First-principles data

[HSE06@PBE] ordered Mg0.6Zn0.4S in Immm, -3% uniaxial strain along [010], other dimensions held: calculated energy gap = 2.2 eV
[PBE] Al2GaInS6 in R3: calculated energy gap = 1.3 eV
[RPBE] RhNiAl2 in P4/mmm: calculated energy gap = 0.0 eV
[HSE06@PBE] orthorhombic zinc germanium nitride in Pna21: calculated energy gap = 3.2 eV; vs measured: band gap = 3.3 eV (orthorhombic)
[GW (G₀W₀@LDA)] Ga2AlPAs2 in P3m1, +2.4% uniaxial strain along [0001], other dimensions held: calculated energy gap = 0.9 eV
[revPBE+D3(BJ)] SnLa2N2S2 in P-6m2, at 2 GPa: calculated energy gap = 0.0 eV
[GW (G₀W₀@PBE)] GaInS3 in Cm: calculated energy gap = 1.9 eV; vs measured: GaInS3 (P61): band gap = 2.73 eV (imaging spectroscopic ellipsometry)
[PBE] Na2LiGa3S3Se3 in P31m, P31m order with 33% unlike pairs: calculated energy gap = 0.9 eV
[HSE06] HfSe2 (hafnium diselenide), two-dimensional structure: calculated energy gap = 1.2 eV
[PBE] Li2TaNbO6 in R3, +3% biaxial strain in the (0001) plane, other dimensions held: calculated energy gap = 3.4 eV
[rSCAN] Sc2TiMg in Pmm2, at 8 GPa: calculated energy gap = 0.0 eV
[PW91] InBN2 in P-6m2: calculated energy gap = 0.0 eV